First-principles data

Q: What does DFT-r2SCAN give for HfPd5 (P2/m)?
A: The calculated energy band gap is 0.00 eV.

Task: estimate the HSE06+D3(BJ) result for black phosphorus (P) (remark: doubtful).
Answer: calculated energy band gap 0.38 eV
When it is measured, the band gap is 0.28 eV (black phosphorus (orthorhombic, layered), 12 K, FTIR reflectivity).

Task: estimate the GW (G₀W₀@HSE06) result for β-TeO3 (+1.6% strain along the [0001] axis, no transverse cell relaxation).
Answer: calculated energy band gap 3.66 eV
When unstrained TeO3 (VF3-type rhombohedral (phase I, beta-TeO3), R-3c) is measured, the band gap is 3.25 eV (powder).

Task: estimate the DFT-PBEsol result for Sr2ScPO6 (Fm-3m).
Answer: calculated energy band gap 3.85 eV

Q: What does HISS give for Ge1 Mg1 O3 (P2_1/m) ((001)-plane biaxial strain: +1.2%)?
A: The calculated energy band gap is 6.21 eV.
When unstrained Ge1 Mg1 O3 (Pbca) is measured, the optical gap is 5.68 eV (polycrystal, 295 K, diffuse reflectance).

Q: What does ωB97X give for zinc-blende BN (+1% uniaxial strain parallel to [001])?
A: The calculated energy band gap is 11.08 eV.
In experiments on unstrained BN (zincblende, F-43m), the band gap is 6.4 eV (300 K, indirect).

Q: What does HISS give for ordered Ga0.4Al0.6Bi (I-4m2)?
A: The calculated energy band gap is 0.00 eV.

Task: estimate the DFT-r2SCAN result for CsAgC2 (P42/mmc).
Answer: calculated energy band gap 2.69 eV

Task: estimate the optB88-vdW result for In1 Pd2 Zn1 (Fm-3m).
Answer: calculated energy band gap 0.00 eV

Q: What does LAK give for TiCoIrAl (Pmmm)?
A: The calculated energy band gap is 0.00 eV.

Task: estimate the DFT-r2SCAN result for Pd1 Rh1 V6 (Pm-3).
Answer: calculated energy band gap 0.00 eV

Task: estimate the DFT-PBEsol result for Pd3 Pt1 Si4 Ti2 Zr2 (Fmm2).
Answer: calculated energy band gap 0.82 eV

Task: estimate the HSE03+SOC result for Ba2 Ge4 Pt2 Sb1 Sn1 (Amm2).
Answer: calculated energy band gap 0.00 eV

Task: estimate the optB88-vdW result for F4 N2 Ta1 (P-1).
Answer: calculated energy band gap 0.00 eV

Q: What does DD-r²SCANH give for ordered Mg0.5Zn0.5Te (R3m) ((0001)-plane biaxial strain: +1.5%)?
A: The calculated energy band gap is 2.40 eV.

Task: estimate the DFT (LDA) result for Ba3As2 (P-3m1) (remark: doubtful: the gap is so narrow that the bands may be crossed or inverted).
Answer: calculated energy band gap 0.13 eV

Task: estimate the vdW-DF-cx result for Ge1 Nb1 Ni1 (P4/nmm).
Answer: calculated energy band gap 0.00 eV

Task: estimate the rev-vdW-DF2 result for Pb1 S2 (Pa-3).
Answer: calculated energy band gap 0.77 eV

Q: What does PBEsol+SOC give for Ca1 Ga1 In1 Te4 (I-4)?
A: The calculated energy band gap is 0.58 eV.

Q: What does DFT-HSE06 give for Pd4Cu (Fmmm)?
A: The calculated energy band gap is 0.00 eV.

Task: estimate the DFT-r2SCAN result for Ca1 Pd2 Ti1 (P4/mmm).
Answer: calculated energy band gap 0.00 eV

Task: estimate the DFT-HSE06 result for Ag1 Au1 Cl6 (R-3) ((0001)-plane biaxial strain: -1%).
Answer: calculated energy band gap 1.57 eV

Q: What does HSE12 give for Au2 Cd2 Mg1 Y1 (P-3m1) (+1.5% (0001) biaxial strain, out-of-plane dimension fixed)?
A: The calculated energy band gap is 0.00 eV.

Task: estimate the DFT-r2SCAN result for α-B (R-3m).
Answer: calculated energy band gap 1.60 eV
Experimentally, B (phase not stated) has a band gap of 1.56 eV.

Task: estimate the DFT (LDA) result for Li2 Na2 S1 Se1 (P4mm).
Answer: calculated energy band gap 2.52 eV

Task: estimate the HSE12s result for ordered ZrAs0.5P0.5 (R3m).
Answer: calculated energy band gap 0.00 eV

Q: What does DFT-HSE06 give for Sb2 Ti1 (P4/nmm)?
A: The calculated energy band gap is 0.00 eV.

Q: What does DFT-HSE06 give for Co4 Ta1 W1 (Cmmm) (lattice parameters set to TaWMo4 values)?
A: The calculated energy band gap is 0.00 eV.

Task: estimate the DFT-HSE06 result for In2 Mg1 Te4 (I-42m).
Answer: calculated energy band gap 1.51 eV

Q: What does DFT-HSE06 give for Ir2PtNiAl2 (P4mm)?
A: The calculated energy band gap is 0.00 eV.

Q: What does LAK give for As2 Se3 (R-3m)?
A: The calculated energy band gap is 0.79 eV.
In experiments on As2 Se3 (amorphous), the optical gap is 1.76 eV (Tauc plot).

Q: What does DFT-HSE06 give for B1 In3 P4 (Pmm2) (lattice parameters set to Ga3BP4 values)?
A: The calculated energy band gap is 0.66 eV.